## BiPbLi in F-43m
MACE-MPA-0 (machine-learned potential) results
bulk modulus: 28 GPa

## VLuS4 in I41/amd
PET-OMat-S+D3(BJ) (machine-learned potential) results
shear modulus (Hill average): 22.75 GPa
Young's modulus (Hill average): 61.28 GPa
elastic constant C11: 124.9 GPa
elastic constant C12: 24.12 GPa
elastic constant C13: 44.55 GPa
elastic constant C33: 126.8 GPa

## ZrO2 in P42/nmc, -0.5% biaxial strain parallel to (001)
rigid-ion Morse (force field) results
remark: doubtful
energy relative to the unstrained cell: 1.315 meV/atom
mean in-plane stress, positive in tension: -3.842 GPa

## HfSeTe in C2/m
PBE+D3(BJ) results
lattice constant a: 14.24 Å
lattice constant b: 3.805 Å
lattice constant c: 6.589 Å
density: 7.958 g/cm³
mean distance to the nearest neighbour: 2.733 Å
β of the conventional cell: 115.8 °

## V2Si3C3Sn2 in P3m1
LDA results
magnetic moment: 0.38 μB/atom

## TaHfSe2Te2, sheet, uniaxially strained by +4% along a shortest lattice vector, transverse dimensions unchanged
PBE results
remark: doubtful
work function: 4.44 eV

## LiTaF3 in P63/mmc
HSE06 results
theoretical band gap: 0.00 eV

## H2CdGeO4 in Pm, -1% biaxial strain parallel to (001)
PBEsol results
longest distance from H to its first shell of neighbours: 1.104 Å
strain normal to the (001) plane: 0.787 %

## VLi2Se2 in P-4m2
PBEsol results
volume: 20.5 Å³/atom

## Bi2Sn6AuPd in C2
MACE-MPA-0 (machine-learned potential) results
volume: 26.6 Å³/atom

## AgInNF in P3m1
PBE+D3(BJ) results
remark: doubtful
lattice constant c: 6.088 Å

## rock-salt PbSe in Fm-3m, -1% biaxial strain parallel to (001)
PET-MAD-S 1.6 (machine-learned potential) results
energy relative to the unstrained cell: 2.275 meV/atom
mean in-plane stress, positive in tension: -1.290 GPa

## BaZrFe4P4 in C2/m, -1.6% biaxial strain in the (100) plane
PBE results
volume: 15.3 Å³/atom

## NiCoGeSi in Pm
WC results
density of states within about 0.2 eV of the Fermi level: 0.367 states/eV per atom

## α-Al2O3 in R-3c
GW (G0W0 from PBE) results
theoretical smallest direct gap: 8.836 eV
experiment: band gap = 8.8 eV (α, direct)

## Zr2La2O7 in Fd-3m, uniaxially strained by +1.5% along [001]
r2SCAN results
volume: 14.5 Å³/atom
experiment: unstrained Zr2La2O7 (Fd-3m): volume = 14.35 Å³/atom (diffraction)